Computed values

Compound	Space group	Case	Method	Volume [Å³/atom]	experiment
HgCuSTe	R3m	-	DFT-PBEsol	24.1	-
intermetallic Zr6Zn4InSn	I4/mmm	-	DFT (r2SCAN)	19.5	-
Cu2HgSnSTe3	Cm	-	SG4	27.0	-
intermetallic Rh2CdSn3	Fmmm	-	mBEEF	20.9	-
wurtzite CdTe	P63mc	-	PBEsol+D3(BJ)	33.1	CdTe (F-43m): volume = 34.01 Å³/atom (diffraction)
Ta2NbAl9	Fmmm	-	r2SCAN-L	15.6	-
Cu3TaS2Te2	Cmm2	-1.5% uniaxial deformation along [010]	DFT (r2SCAN)	23.3	-
intermetallic Sr2AuNi2	Immm	-	DFT (r2SCAN)	21.7	-
intermetallic SrRhAl6	P4/mmm	-	WC	19.6	-
CuAg3	P-6m2	-	rSCAN	16.0	-
HfPd5	P2/m	-	DFT-PBEsol	15.2	-
intermetallic Ba2AgCu	P4/mmm	-	PET-MAD-S 1.6 (machine-learned potential)	31.6	-
intermetallic Zn2AgGa	P4/mmm	-	DFT (r2SCAN)	15.8	-
barium silver phosphide (BaAg2P2)	I4/mmm	-	PET-OMAD-S (machine-learned potential)	20.5	-
A15 V3Au	Pm-3n	+1.6% (110) biaxial strain	r2SCAN+SOC	14.4	unstrained V3Au (Pm-3m): volume = 15.57 Å³/atom (diffraction)
Sn3SiGe4	Cm	under 1.5 GPa pressure	DFT (r2SCAN)	26.3	-
Si5GeSn4	I-4m2	under 4 GPa pressure	DFT (r2SCAN)	24.7	-
NBrCl	P-1	+2.4% biaxial strain in the (100) plane	rVV10	27.3	-
intermetallic Sc2CuAl	Amm2	-	DFT (r2SCAN)	19.0	-
tantalum rhenium silicide (TaReSi)	P-62m	-	DFT-PBEsol	14.6	-
magnesium mercury selenide (MgHg2Se3)	P6_3mc	-	PET-MAD-S 1.6 (machine-learned potential)	28.7	-
Na2GeMoN4	I-4	+1.6% uniaxial deformation along [001]	DFT-PBEsol	14.2	-
Ag2Al2Se2TeS	P1	under 2 GPa pressure	MACE-MPA-0 (machine-learned potential)	24.8	-
lead tin zinc sulfide (PbSn2ZnS4)	Cm	+3% (100) biaxial strain	PET-MAD-S 1.6 (machine-learned potential)	26.5	-
Au2HPS4	P1	-	r2SCAN+SOC	24.0	-
AgCuF6	R-3	+1.2% biaxial strain in the (11-20) plane	DFT (r2SCAN)	12.7	-
trigonal iron thiogallate	-	-	rVV10	19.3	volume = 19.91 Å³/atom (diffraction)
K2NaIBr2	Immm	-	PET-OMat-S (machine-learned potential)	36.7	-
Mg2Zn2STe3	Cm	-	MACE-MPA-0 (machine-learned potential)	29.4	-
MgCdZn2Se4	I-42m	-	vdW-DF2	27.7	-
CdZnSeTe	P3m1	-	PBEsol0+SOC	27.8	-
LaRhSi	P4/nmm	-	optPBE-vdW	21.4	-